Computed values

formula & space group & system & theory & remark & result & observed \\
\hline
MoNbSe4 & P-6m2 & Cl substituting for Se (next to 3 Nb), 25% Cl & vdW-DF-cx & doubtful: the average over energy may be far from the value at the Fermi level itself, and can even change the other way & DOS near EF (about ±0.4 eV) 0.029 states/eV per atom & - \\
HfZrTiN3 & P3m1 & - & SevenNet-0 (machine-learned potential) & without LO-TO splitting & highest-frequency Γ mode without LO–TO splitting 541 cm^-1 & - \\
(110) Ni₂Mn surface & I4/mmm, tetragonal & 7.5 Å thick film & DFT-PBE & - & surface energy per unit area 1.89 J/m² & - \\
ordered Hf₀.₇₅Zr₀.₂₅N & Pm3̄m, cubic & - & PET-OMat-S (machine-learned potential) & - & Voigt–Reuss–Hill shear modulus 134.0 GPa; modulus of elasticity (Hill average) 341.4 GPa; Γ-point frequency of the computational cell's topmost phonon branch 497.2 cm^-1; energy relative to the composition-weighted average of ZrN and HfN in their Fm3̄m forms 1.219 meV per atom; Poisson's ratio (Voigt–Reuss–Hill average) 0.274; polycrystalline longitudinal elastic wave velocity vl 5.978 km/s & - \\
TiCoSi & P-62m & (10-10) surface, 10.3 Å film & CHGNet 0.3.0 (machine-learned potential) & - & surface energy per unit area 1.74 J/m² & - \\
KO3Cl & Pnma & (100) surface, 20.7 Å film & DFT-PBE & - & surface energy per unit area 0.07 J/m² & - \\
(100) WTiO₅ surface & Pmn2₁, orthorhombic & 3.8 Å thick film & DFT-PBE & - & average nearest-neighbor distance ⟨dNN⟩ 1.779 Å; film thickness t from the outermost nuclear positions 3.144 Å; shortest interatomic contact 1.716 Å & - \\
(100) anti-ThCr2Si2-type BiLa₂O₂ surface & - & 6.1 Å thick film & DFT-PBE & - & vacuum work function 2.75 eV & - \\
InTe & R3m & sheet, 2 layers & PBE+D3(BJ) & - & IP 4.99 eV & - \\
GaCuPtAs & P3m1, trigonal & - & DFT-PBEsol & - & DOS near EF (about ±0.2 eV) 0.362 states/eV per atom; mean magnitude of the group velocity on the Fermi surface 7.050 10⁵ m/s & - \\
(110) GaFe surface & Pm3̄m, cubic & 10.2 Å thick film & DFT-r2SCAN & - & DOS near EF (about ±0.2 eV) 0.614 states/eV per atom; spin polarization P close to the Fermi level -41.00 %; maximum spin magnetic moment on a single atom 2.834 μ_B & - \\
HfSnS4 & P3m1 & P substituting for S (site 1 of 4), 1 in 16 & DFT (LDA) & - & computed largest energy gap near the Fermi level 0.420 eV; computed gap between the highest occupied and lowest unoccupied levels 0.000 eV & - \\
NiCeAs & P6₃/mmc, hexagonal & neutral V(Ni) defect, 24-atom supercell, referenced to the pure elements & MACE-MPA-0 (machine-learned potential) & - & ΔEf 0.75 eV & - \\
AlIn₂AsSb₂ & P3m1, trigonal & Cd(Al) defect, sublattice concentration 1/4 & SevenNet-0 (machine-learned potential) & - & substitution energy 0.02 eV & - \\
WVSi₄ & Cmmm, orthorhombic & - & DFT-r2SCAN & - & DOS near EF (about ±0.2 eV) 0.303 states/eV per atom & - \\
B1 indium nitride & - & - & DFT-PBEsol & - & atomic volume 12.6 A^3/atom & InN (P63mc): volume 15.39 Å³/atom (diffraction) \\
Y2TaNbO8 & Immm & - & MACE-MPA-0 (machine-learned potential) & - & Voigt–Reuss–Hill shear modulus 72.06 GPa; modulus of elasticity (Hill average) 188.9 GPa; Γ-point frequency of the computational cell's topmost phonon branch 758.0 cm^-1; Poisson's ratio (Voigt–Reuss–Hill average) 0.311; polycrystalline longitudinal elastic wave velocity vl 6.690 km/s; S-wave velocity of the polycrystalline material 3.505 km/s & - \\
AlCu & P4/mmm & (110) surface, 14.0 Å film & DFT-PBEsol & - & vacuum work function 4.52 eV & - \\
wolframite indium tantalate & - & - & PW91 & - & E_form -2.39 eV per atom & - \\
Al₂Hf₃Ca₃C₂ & P4̄m2, tetragonal & - & DFT-PBE & - & DOS near EF (about ±0.4 eV) 0.402 states/eV per atom & - \\
RuCo6 & C2/m & (100) surface, 3.9 Å film & DFT-PBEsol & - & DOS near EF (about ±0.2 eV) 1.665 states/eV per atom; spin polarization P close to the Fermi level -42.07 %; maximum spin magnetic moment on a single atom 1.768 μ_B & - \\
Al₃As₂Sb & P3m1, trigonal & - & vdW-DF2 & - & computed VBM–CBM gap 0.86 eV & - \\
Ge3Si3N8 & P-6 & O substituting for N (next to 1 Ge and 2 Si), 1 in 24 & WC & - & computed largest energy gap near the Fermi level 2.074 eV; computed gap between the highest occupied and lowest unoccupied levels 0.000 eV & - \\
2H-SiC & P63mc & (10-10) surface, 10.7 Å film, hydrogen-capped & HSE06@PBE & - & electron affinity (EA) 1.78 eV & - \\
(100) SnSrP surface & P4/nmm, tetragonal & 8.6 Å thick film & DFT-r2SCAN & doubtful: it includes the strain energy of another functional's geometry & surface energy per unit area 0.77 J/m² & - \\
Mn₃Cd₂Te₅ & Cm, monoclinic & Bi(Mn) defect (site 3 of 3), sublattice concentration 1/9 & DFT-PBEsol & not the ground state & lattice parameter a 7.744 Å; b lattice parameter 4.542 Å; unit-cell parameter c 18.45 Å; average bond length at the dopant site (4 nearest neighbors) 3.072 Å; per-atom volume change ΔV/V0 0.785 % & - \\
Mg2PCl & P-6m2 & - & GLLB-SC & - & CBM effective mass 0.37 m_e & - \\
AlNi₁₂GeSi₂ & I4/mmm, tetragonal & - & DFT-PBE & - & crystallographic density Dx 8.054 g/cm3; average nearest-neighbor distance ⟨dNN⟩ 2.469 Å; lattice parameter a 5.006 Å; unit-cell parameter c 14.15 Å; avg. distance from Ge to its 12 NNs 2.528 Å; avg. distance from Al to its 12 NNs 2.525 Å & - \\
PtAg3Cu4 & R3m & - & EAM (force field) & - & Voigt–Reuss–Hill shear modulus 36.48 GPa; modulus of elasticity (Hill average) 99.60 GPa; stiffness matrix element C11 190.1 GPa; stiffness matrix element C12 102.1 GPa; stiffness matrix element C13 83.44 GPa; stiffness matrix element C33 191.0 GPa & - \\
Mg2ZrO4 & I-42d & - & DFT (LDA) & - & computed largest energy gap near the Fermi level 3.581 eV; computed gap between the highest occupied and lowest unoccupied levels 3.581 eV & - \\
ordered GaSb₀.₅As₀.₂₅P₀.₂₅ & P4̄2m, tetragonal & - & LAK & - & atomic volume 26.3 A^3/atom & - \\
InSc₂N₃ & I4/mmm, tetragonal & neutral V(Sc) defect, 30-atom supercell, referenced to the pure elements & DFT (LDA) & doubtful: it includes the strain energy of another functional's geometry & ΔEf 9.59 eV & - \\